DFT results

orthorhombic gallium(III) phosphate (#63) (temperature: 300, mass of: Ga, mass: 50.9) was studied in Boltzmann equation in PET-MAD, on a structure that the potential relaxed and DFT didn't, with Ga's mass set to 50.9, where its κC/(κP + κC) at T = 300 K (MLIP-based phonon BTE, mass substitution on one element) equals 4.32 %, its four-phonon scattering fraction for heat-carrying phonons at 300 K (BTE, MLIP, one element's mass changed) equals 9.3 %, its mean free path Λ50 at which the normalized cumulative κ_lat reaches 0.5 (BTE with an ML potential, one element's mass modified, T = 300 K) equals 24.7 nm, its κ_lat(300 K) along the a axis from the BTE with MLIP force constants and mass substitution on one element equals 10.33 W/(m·K), its b-axis lattice thermal conductivity κ_lat at 300 K with mass substitution on one element (machine-learned interatomic potential, phonon BTE) equals 9.39 W/(m·K) and its c-axis lattice thermal conductivity κl at T = 300 K from Boltzmann transport with a machine-learning force field (MLFF) and a modified mass for one atomic species equals 6.09 W/(m·K).
Within QSGW with the vertex, baddeleyite-type tantalum oxide nitride is found to have a QP energy gap at the vertex-corrected QSGW level of 3.49 eV and a lowest direct QP bandgap (QSGW incl. vertex correction) of 3.74 eV. As measured, it has a band gap of 2.4 eV (powder, diffuse reflectance) and a smallest direct gap of 2.67 eV (powder, optical).
Ca2Mn3O8 (C2/m) was studied in r²SCAN+U, where its mean free path at which the normalized cumulative κph reaches 0.5 at 300 K in r²SCAN+U BTE calculations equals 65.3 nm, its Γ_4ph/Γ_total of heat-carrying phonons at 300 K (r2SCAN+U, BTE) equals 2.6 % and its increase in κL for isotopically pure versus natural material at 300 K in r2SCAN+U equals 0.79 %.
hexagonal AuMgLi4 (#191) was studied in DFT (r2SCAN), where its mass per unit volume equals 4.10 g/cm3, its energy above the convex hull of competing phases equals 20 meV atom⁻¹, its cohesive energy per atom equals 2.18 eV per atom and its density of states at the Fermi level equals 0.39 per eV per atom.
the tetragonal Nb2Te (001) surface (#129) was studied in r²SCAN+D4, where its work function φ equals 3.9 eV.
the cubic GaRuCo2 (110) surface (#225) was studied in DFT (r2SCAN), where its work function φ equals 4.8 eV.
Within DFT (r2SCAN), the (130) surface of Sc5Ir2Ga5 (Immm) is found to have an E_surf of 1.3 J m⁻².
tetragonal BeHgTe2 (#122) was studied in DFT (r2SCAN), where its mass per unit volume equals 6.85 g/cm3, its energy above the convex hull of competing phases equals 19 meV atom⁻¹ and its cohesive energy per atom equals 2.51 eV per atom.
Within phonons alone in PBEsol, with the spins held in order, at 300 K, orthorhombic PdFe5 (#65) is found to have an electronic mean free path ℓ (300 K, phonon scattering only) of 38.9 nm and a resistivity due to electron-phonon scattering at 300 K of 4.39 μΩ·cm.
2H-SnS2 (P-3m1) was studied in DFT (r2SCAN), where its λ (r2SCAN, electron doping of 0.1 e/atom) equals 1.16, its ω_log (r2SCAN, electron doping of 0.1 e/atom) equals 17.5 meV, its anisotropic Tc at a doping of 0.1 electrons per atom (r2SCAN) equals 19.2 K and its superconducting critical temperature Tc with 0.1 added electrons per atom in r2SCAN equals 18.9 K.
Within DFT (r2SCAN), orthorhombic ZnAg2Ba6 (#69) is found to have a mean atomic volume of 44 Å³ per atom.
Within DFT (r2SCAN), tetragonal PdIrLaGe2 (#129) is found to have a mean atomic volume of 19 Å³ per atom.
Within r²SCAN+rVV10, monoclinic AlBa2 (#12) is found to have a mass per unit volume of 3.56 g/cm3, an energy above the convex hull of competing phases of 41 meV atom⁻¹, a cohesive energy per atom of 2.87 eV per atom and a density of states at the Fermi level of 0.916 per eV per atom.
Hf5Si3 (P63/mcm) was studied in DFT (PBEsol), where its bulk modulus B0 equals 149 GPa.
the monoclinic Nb3InO9 (10-2) surface (#4) was studied in DFT (r2SCAN), where its ionization potential equals 7.3 eV.
Within DFT (r2SCAN), tetragonal Sn2Pb6Ba (#123) is found to have a bulk modulus B0 of 40 GPa.
hexagonal MoZrN (#189) was studied in DFT (r2SCAN), where its net spin moment equals 0.0 Bohr magnetons per atom.
MgHg2Se3 (Imm2) was studied in G0W0@r²SCAN (with r²SCAN's spin-orbit coupling added), where its calculated minimum direct gap minus fundamental gap from G0W0 with spin-orbit coupling equals 0.00 eV.
Within DFT (r2SCAN), trigonal ZnMg2O3 (#164) is found to have a mean atomic volume of 9 Å³ per atom.
Within DFT (r2SCAN), hexagonal Co3Nb2Si (#194) (remark: the magnetic order is undecided) is found to have a maximum magnetic moment on an individual atom of 0.64 Bohr magnetons, a μ_0M_s of 0.00 T, a Fermi-level spin polarization magnitude of 0.00 % and an energy by which FM order is favored over the best competing order of -3 meV per magnetic atom.
trigonal cesium hexafluorostannate(IV) (#164) was studied in hybrid DFT (HSE06), where its E_f equals -2.9 eV per atom.
scheelite-type calcium molybdenum oxide was studied in r²SCANh, where its calculated minimum direct band gap equals 4.73 eV, its calculated fundamental gap including spin–orbit effects equals 4.72 eV, its mass per unit volume equals 4.29 g/cm3 and its energy above the convex hull of competing phases equals -188 meV atom⁻¹. Experiment gives it a band gap of 4.76 eV (single crystal, optical absorption edge), a band gap of 3.79 eV (tetragonal scheelite, powder, UV-vis diffuse reflectance) and a density of 4.256 g/cm³ (powellite (scheelite type), 298 K, X-ray density, X-ray diffraction).
rhombohedral In3Se4 (#166) was studied in PBEsol with the coupling to phonons, where its Sommerfeld coefficient equals 3.82 mJ/(mol K²).
Within optB86b-vdW, CrB-type strontium monosilicide is found to have an E_f of -0.5 eV per atom. Measurements on SrSi (Cmcm) find a formation enthalpy of -103.4 kJ/mol (powder, 298 K, Knudsen effusion mass spectrometry and weight loss).